{"formula": "wurtzite InAs", "sg": "P63mc", "xc": "HSE03", "computed band-gap energy [eV]": 0.3, "experiment": "InAs (wurtzite, P63mc): band gap 0.44 eV (nanostructure, 300 K, polarized photocurrent spectroscopy)"}
{"formula": "ScAgSn intermetallic", "sg": "P31m", "case": "aluminum atom occupying a tin lattice site (AlSn) (next to 6 Ag and 3 Sc), site fraction 1/9", "xc": "DFT-PBEsol", "mean density of states in a window of roughly ±0.4 eV centred on EF [states/eV per atom]": 0.347}
{"formula": "ZrPI", "case": "ultrathin sheet", "xc": "r²SCAN+rVV10", "remark": "doubtful", "valence band maximum below the vacuum level [eV]": 6.8}
{"formula": "δ-GaSe", "sg": "P63mc", "xc": "PBE+D4", "remark": "doubtful: it includes the strain energy of another functional's geometry", "ΔEf [eV per atom]": -0.6, "experiment": "GaSe (phase not stated): formation enthalpy -158.99 kJ/mol, or -0.82391 eV/atom (298 K)"}
{"formula": "HfZrSn₂S₄Se₄", "case": "ultrathin sheet", "xc": "DFT-PBE", "computed band-gap energy [eV]": 0.0}
{"formula": "yttrium fluoride (YF₃)", "sg": "Pnma", "case": "titanium atom occupying an yttrium lattice site (TiY), Ti doping level: 12.5%", "xc": "BLYP", "computed maximum gap around the Fermi energy [eV]": 4.038, "computed energy of the lowest unoccupied state relative to the highest occupied state [eV]": 0.698}
{"formula": "ordered Hf₀.₇₅Ti₀.₂₅O₂", "sg": "I4̄2m", "xc": "rev-vdW-DF2+U", "remark": "doubtful: it includes the strain energy of another functional's geometry", "alloy formation enthalpy from the P42/nmc parent compounds HfO₂ and TiO₂ [meV atom⁻¹]": -21.69}
{"formula": "lithium tantalum niobium oxide Li₄Ta₃NbO₁₂", "sg": "R3", "xc": "DFT (LDA)", "remark": "doubtful", "hole eff. mass (directional harmonic avg.) [mₑ]": 2.167}